| formula | symmetry | case | functional | remark | result | measured |
|---|---|---|---|---|---|---|
| cubic B3InN4 | P-43m, #215 | - | DFT-PBE | - | softest optical mode frequency at q = 0 (negative if unstable) 268.2 1/cm; mean high-frequency relative permittivity 5.633; long-wavelength index of refraction (isotropic average) 2.373; birefringence n_∥ − n_⊥ relative to the optic axis 0.000 | - |
| rhombohedral CaF2HfO2 | R3m, #160 | - | SevenNet-0 (machine-learned potential) | - | E_form -3.58 eV per atom | - |
| Janus SSeSn | P3m1, #156 | - | DFT-HSE06 | - | calculated E_g (direct) 1.848 eV | - |
| cubic Cl6Rb2Sn | Fm-3m, #225 | at 1 GPa | DFT-PBEsol | - | V/N 26.9 A^3/atom | Cl6Rb2Sn (Fm-3m) at ambient pressure: volume 28.94 Å³/atom (diffraction) |
| monoclinic Cd6STe6Zn | Cm, #8 | -0.5% equibiaxial strain in (100) | HSE06@PBE | - | calculated E_g (direct) 1.406 eV | - |
| rhombohedral MoSeTe | R3m, #160 | - | DFT-PBEsol | - | m_e* 0.48 m_e | - |
| NaBiTi2O6 | R3 | - | r2SCAN0 | - | calculated E_g (direct) 5.255 eV | Bi0.5Na0.5TiO3 (rhombohedral perovskite, R3c): band gap 3.3 eV |
| zinc-blende MgS | - | - | DFT (LDA) | - | V/N 21.9 A^3/atom | MgS (Fm-3m): volume 17.61 Å³/atom (diffraction) |
| rhombohedral ordered GeS0.5Se0.5 | R-3m, #166 | - | DFT-PBE | - | E_form -0.24 eV per atom | - |
| monoclinic NbS7SeW3 | Cm, #8 | - | PBE+D3(BJ) | - | density of states N(E) averaged over approximately E_F ± 0.4 eV 0.236 states/eV per atom | - |
| tetragonal AlCuPt2 | P4/mmm, #123 | - | DFT-PBEsol | - | V/N 13.6 A^3/atom | - |
| HfSnO4 | Cmmm | +1% uniaxial strain along [001] | DFT-PBE | - | strain energy E_s 1.217 meV atom⁻¹; uniaxial stress (+ tensile, − compressive) 3.197 GPa | - |
| orthorhombic NbO5Ta | Pmc2_1, #26 | - | DFT-r2SCAN | - | V/N 17.2 A^3/atom | - |
| orthorhombic AgCo | Pmm2, #25 | in the CoCu lattice | DFT-PBE | - | magnetization M 0.71 μB per atom | - |
| rhombohedral F6LiNb | R-3, #148 | in the LiRhF6 lattice | DFT-PBE | - | calculated bandgap 5.49 eV | - |
| tetragonal N8Si5Zr | I-4, #82 | - | DFT-PBEsol | - | softest optical mode frequency at q = 0 (negative if unstable) 49.06 1/cm; mean high-frequency relative permittivity 5.485; long-wavelength index of refraction (isotropic average) 2.342; birefringence n_∥ − n_⊥ relative to the optic axis 0.025 | - |
| orthorhombic ordered Hf0.5Zr0.5MoO4 | C222, #21 | - | MACE-MPA-0 (machine-learned potential) | - | softest optical mode frequency at q = 0 (negative if unstable) 100.9 1/cm | - |
| Sr3V2O8 | R-3m | - | PBE0 | - | calculated E_g (direct) 6.241 eV | band gap 3.75 eV (powder, UV-vis diffuse reflectance) |
| AgSn3 | Pm-3m | - | r2SCAN+D3(BJ) | doubtful: the k-mesh, or the interpolation on it, may be too coarse | density of states N(E) averaged over approximately E_F ± 0.2 eV 0.359 states/eV per atom; mean Fermi velocity ⟨v_F⟩ 8.643 10⁵ m/s | - |
| HgCdTe2 | R3m | - | Stillinger-Weber (force field) | - | V/N 33.8 A^3/atom | - |
| tetragonal HfO8Si2Sn | I-4m2, #119 | applied [100]–[001] shear of +4.5% | SevenNet-0 (machine-learned potential) | - | strain energy E_s 5.789 meV atom⁻¹; shear stress component 3.670 GPa | - |
| hexagonal ordered Ge1.5Si1.5N4 | P-6, #174 | -1.5% equibiaxial strain in (0001) | DFT-PBEsol | doubtful | directionally averaged hole effective mass (harmonic mean) 1.379 m_e; strain energy E_s 8.178 meV atom⁻¹ | - |
| Sr3Hf2ZrO9 | P4/mmm | - | DFT-PBEsol | - | m_e* 0.50 m_e | - |
| rhombohedral ordered Ge0.2Si0.8 | R-3m, #166 | -0.75% uniaxial deformation along [1-100] | DFT-PBE | - | strain energy E_s 0.548 meV atom⁻¹; uniaxial stress (+ tensile, − compressive) -1.124 GPa | - |
| trigonal C2PbTl2 | P-3m1, #164 | - | DFT (LDA) | - | calculated bandgap 0.00 eV | - |
| Zr3TiO8 | P-43m | - | PBEsol+U | - | V/N 10.7 A^3/atom | - |
| cubic InLaPt4 | F-43m, #216 | +1% equibiaxial strain in (001) | PW91 | - | density of states N(E) averaged over approximately E_F ± 0.2 eV 0.458 states/eV per atom | - |
| orthorhombic HfO8SiSn2 | Pmmm, #47 | +1% equibiaxial strain in (001) | DFT-PBEsol | - | directionally averaged hole effective mass (harmonic mean) 1.990 m_e; strain energy E_s 3.826 meV atom⁻¹; direction-averaged in-plane stress σ_ip (positive for tension) 5.740 GPa | - |
| trigonal BaBeSe2 | P3m1, #156 | - | DFT-PBEsol | - | E_form -0.87 eV per atom | - |
| trigonal AuInTe2 | P3m1, #156 | - | PET-OMat-S (machine-learned potential) | - | B_0 35 GPa | - |
| WTiO4 | I-4m2 | +3% biaxial strain in the (001) plane | PBEsol+U | - | density of states N(E) averaged over approximately E_F ± 0.2 eV 0.408 states/eV per atom | - |
| CoPtPdNi | Pmmm | - | RPBE | - | density of states N(E) averaged over approximately E_F ± 0.2 eV 1.314 states/eV per atom; mean Fermi velocity ⟨v_F⟩ 2.823 10⁵ m/s; spin polarization near E_F -69.51 %; largest on-site spin moment 1.923 μ_B | - |